Simulation summary

We ran GGA-PBEsol on CoMoSi in F-43m and found that its lattice parameter a is 5.491 Å.
We ran r²SCAN on the Pd_Pt defect in PtIr3 in C2/m (1 in 9) and found that its lattice parameter a is 4.740 Å, its unit-cell parameter b is 2.737 Å, its c is 9.052 Å, its doped-site bond distance d_avg, averaged over the 12 nearest neighbours is 2.754 Å and its relative change in mean atomic volume is -0.118 %.
We ran r²SCAN on Co3C2Se2O10 in C2/m and found that its lattice parameter a is 9.167 Å, its unit-cell parameter b is 6.466 Å and its c is 7.786 Å.
When the Sn_As defect in UAs in Pm-3m (1 in 16) is calculated with GGA-PBEsol, the lattice parameter a is 3.463 Å, the doped-site bond distance d_avg, averaged over the 8 nearest neighbours is 3.092 Å and the relative change in mean atomic volume is 1.137 %.
We ran r2SCAN+rVV10 on P substituting for S (site 1 of 3) in Ti3InS6 in P-3m1 (1 in 18) and found that its lattice parameter a is 3.417 Å, its c is 19.46 Å, its doped-site bond distance d_avg, averaged over the 3 nearest neighbours is 2.483 Å and its relative change in mean atomic volume is 0.063 %.
When the La_Ba defect (14-fold site) in Ag3Ba5 in P63/mcm (1 in 20) is calculated with r²SCAN, the lattice parameter a is 9.963 Å, the c is 7.530 Å, the doped-site bond distance d_avg, averaged over the 14 nearest neighbours is 3.752 Å and the relative change in mean atomic volume is -1.303 %.
When Hg2AgBS4 in Pmn21 is calculated with r²SCAN, the lattice parameter a is 7.797 Å, the unit-cell parameter b is 6.619 Å and the c is 6.456 Å.
We ran r²SCAN on the As_N defect in VRbN2 in Fd-3m (1 in 16) (remark: doubtful: the cell's symmetry or starting geometry may have kept it from a lower structure) and found that its lattice parameter a is 8.382 Å, its doped-site bond distance d_avg, averaged over the 2 nearest neighbours is 2.266 Å and its relative change in mean atomic volume is 5.075 %.
Measurements on WIr3 (P63/mmc) find a = 5.496, c = 4.39 Å (diffraction). When D019 WIr3 in P63/mmc is calculated with r²SCAN, the lattice parameter a is 5.516 Å and the c is 4.409 Å.
We ran r²SCAN on the In_Cr defect in C15 Cr2Nb (1 in 16) and found that its lattice parameter a is 6.976 Å, its doped-site bond distance d_avg, averaged over the 6 nearest neighbours is 2.625 Å and its relative change in mean atomic volume is 2.707 %.
We ran GGA-PBEsol on the Cl_Be defect (site 2 of 2) in BeP2 in C2/c (1 in 8) and found that its lattice parameter a is 10.03 Å, its unit-cell parameter b is 10.05 Å, its c is 8.110 Å, its doped-site bond distance d_avg, averaged over the 4 nearest neighbours is 2.895 Å and its relative change in mean atomic volume is 4.431 %.
When AlIn3As3P in P4/mmm is calculated with r²SCAN, the lattice parameter a is 3.926 Å, the c is 11.08 Å, the density is 6.098 g/cm3, the nearest-neighbor distance averaged over all atoms is 2.678 Å and the average distance between Al and its 6 nearest neighbours is 2.709 Å.